formula & space group & case & experiment & theory & remark & result \\
\hline
orthorhombic Ti$_{2}$GaAl & #65 & - & - & LDA & - & density of states within about 0.4 eV of the Fermi level 0.773 states/eV per atom \\
WGeSi & Cmcm & - & - & PBEsol & - & density of states within about 0.4 eV of the Fermi level 0.197 states/eV per atom \\
Zr3C2N & P-31m & O substituting for C (site 1 of 3), 1 in 12 & - & r2SCAN & - & density of states within about 0.4 eV of the Fermi level 0.288 states/eV per atom \\
NiPt & C2/m & - & Ni0.5Pt0.5 (alloy, Fm-3m): ordered moment = 0.28 μB (for Ni, magnetic diffuse neutron scattering) & PBE & - & density of states within about 0.4 eV of the Fermi level 1.453 states/eV per atom; spin polarisation near the Fermi level -42.52 %; largest spin moment on one atom 0.728 μB; Drude plasma energy (mean over directions) 6.929 eV; resistivity times mean free path, ρλ (mean over directions) 4.939 10⁻¹⁶ Ω m² \\
Ag6InSn & P4/mmm & Hg substituting for In, 1 in 4 & - & PBEsol & doubtful: the k-mesh, or the interpolation on it, may be too coarse & density of states within about 0.4 eV of the Fermi level 0.280 states/eV per atom \\
tetragonal LaYRh$_{6}$B$_{2}$ & #123 & Ir$_{\mathrm{Rh}}$ center (site 3 of 3), 16.7% Ir doping & - & PBE & doubtful & density of states within about 0.4 eV of the Fermi level 0.544 states/eV per atom \\
TiNb3Li4 & R-3m & Cu substituting for Li (site 1 of 2), under -1% of biaxial strain in the (111) plane, 1 in 16 & - & PBE & - & density of states within about 0.4 eV of the Fermi level 0.665 states/eV per atom \\
Ti3NbSi4 & Pmmm & - & - & PBEsol & - & density of states within about 0.4 eV of the Fermi level 0.597 states/eV per atom \\
TiFe & Pm-3m & - & - & PBEsol & - & density of states within about 0.4 eV of the Fermi level 0.423 states/eV per atom \\
cubic Ta & #229 & - & - & AM05 & - & density of states within about 0.4 eV of the Fermi level 1.272 states/eV per atom \\
cubic CaScPt$_{4}$ & #216 & neutral Sc$_{\mathrm{Ca}}$ center, supercell of 24 atoms & - & r2SCAN & - & density of states within about 0.4 eV of the Fermi level 0.612 states/eV per atom \\
hexagonal HfRe$_{2}$ & #194 & neutral Hf$_{\mathrm{Re}}$ center (site 2 of 2), supercell of 36 atoms & - & r2SCAN & - & density of states within about 0.4 eV of the Fermi level 0.744 states/eV per atom \\
cubic Nb$_{6}$PtAu & #200 & - & - & LDA & - & density of states within about 0.4 eV of the Fermi level 1.043 states/eV per atom; energy of mixing from Nb3Au and Nb3Pt in the Pm-3n structure -3.530 meV/atom \\
tetragonal Ti$_{3}$CrN$_{4}$ & #123 & Cl$_{\mathrm{N}}$ center (next to 6 Ti), substitution level 1/16 & - & r2SCAN & - & density of states within about 0.4 eV of the Fermi level 0.370 states/eV per atom; spin polarisation near the Fermi level -2.16 %; net spin moment of the cell 10.51 μB; largest spin moment on one atom 2.763 μB \\
tetragonal RhCuAl$_{2}$ & #123 & - & - & PBEsol & - & density of states within about 0.4 eV of the Fermi level 0.315 states/eV per atom \\
beta-La & - & - & - & PBE & - & density of states within about 0.4 eV of the Fermi level 1.748 states/eV per atom; Drude plasma energy (mean over directions) 5.250 eV; resistivity times mean free path, ρλ (mean over directions) 7.938 10⁻¹⁶ Ω m² \\
fluorite-type CoSi$_{2}$ & #225 & Sb$_{\mathrm{Si}}$ center, substitution level 1/16 & - & r2SCAN+rVV10+SOC & - & density of states within about 0.4 eV of the Fermi level 0.297 states/eV per atom \\
cubic YTh$_{3}$ & #221 & - & - & PBEsol & - & density of states within about 0.4 eV of the Fermi level 1.588 states/eV per atom \\
trigonal Pd$_{2}$In$_{3}$ & #164 & Sn$_{\mathrm{In}}$ center (11-fold site), substitution level 1/18 & - & PBE & doubtful & density of states within about 0.4 eV of the Fermi level 0.336 states/eV per atom \\
orthorhombic CuAl$_{4}$ & #71 & neutral V$_{\mathrm{Al}}$ center (next to 8 Al and 4 Cu), supercell of 35 atoms & - & optB88-vdW & - & density of states within about 0.4 eV of the Fermi level 0.380 states/eV per atom \\
monoclinic Ti$_{3}$W$_{3}$C$_{5}$ & #8 & neutral V$_{\mathrm{Ti}}$ center (site 1 of 2), supercell of 33 atoms & - & LDA & - & density of states within about 0.4 eV of the Fermi level 0.327 states/eV per atom \\
orthorhombic TaRe & #65 & Sc$_{\mathrm{Ta}}$ center, substitution level 1/16 & - & PBEsol & - & density of states within about 0.4 eV of the Fermi level 0.506 states/eV per atom \\
hexagonal LuThAl$_{6}$ & #187 & neutral He$_{\mathrm{i}}$ center, supercell of 24 atoms & - & LDA & - & density of states within about 0.4 eV of the Fermi level 0.397 states/eV per atom \\
CrMo3C2N2 & P-6m2 & - & - & PBEsol & - & density of states within about 0.4 eV of the Fermi level 0.391 states/eV per atom \\
β1-NiZn & - & Fe$_{\mathrm{Ni}}$ center, 25% Fe doping & - & PBEsol & - & density of states within about 0.4 eV of the Fermi level 0.709 states/eV per atom; spin polarisation near the Fermi level -49.65 %; net spin moment of the cell 2.078 μB; largest spin moment on one atom 2.001 μB \\
2H-BaCoO3 & P63/mmc & - & ordered moment = 0.53 μB (for Co, by neutron diffraction, on a powder) & PBEsol & - & density of states within about 0.4 eV of the Fermi level 0.438 states/eV per atom; spin polarisation near the Fermi level -74.98 %; largest spin moment on one atom 0.775 μB \\
tetragonal YScIn$_{2}$N$_{4}$ & #123 & neutral V$_{\mathrm{N}}$ center (next to 2 In and 4 Y), supercell of 32 atoms & - & PBE & doubtful & density of states within about 0.4 eV of the Fermi level 0.092 states/eV per atom \\
IrCoPd2As2 & Pmn21 & Ni substituting for Pd (13-fold site), 25% Ni & - & RPBE & - & density of states within about 0.4 eV of the Fermi level 0.488 states/eV per atom \\
rhombohedral In$_{4}$NPAs$_{2}$ & #160 & - & - & LDA & - & density of states within about 0.4 eV of the Fermi level 0.092 states/eV per atom \\
Ta8N5 & P4/mmm & - & - & PBE & - & density of states within about 0.4 eV of the Fermi level 0.517 states/eV per atom \\
rhombohedral Hf$_{2}$Zr$_{2}$CN$_{3}$ & #160 & O$_{\mathrm{N}}$ center (next to 3 Hf and 3 Zr), substitution level 1/12 & - & SCAN & - & density of states within about 0.4 eV of the Fermi level 0.270 states/eV per atom \\
tetragonal W$_{2}$NiCuAl$_{4}$ & #123 & Nb$_{\mathrm{W}}$ center (next to 8 Al and 4 Cu), 12.5% Nb doping & - & LDA & - & density of states within about 0.4 eV of the Fermi level 0.761 states/eV per atom \\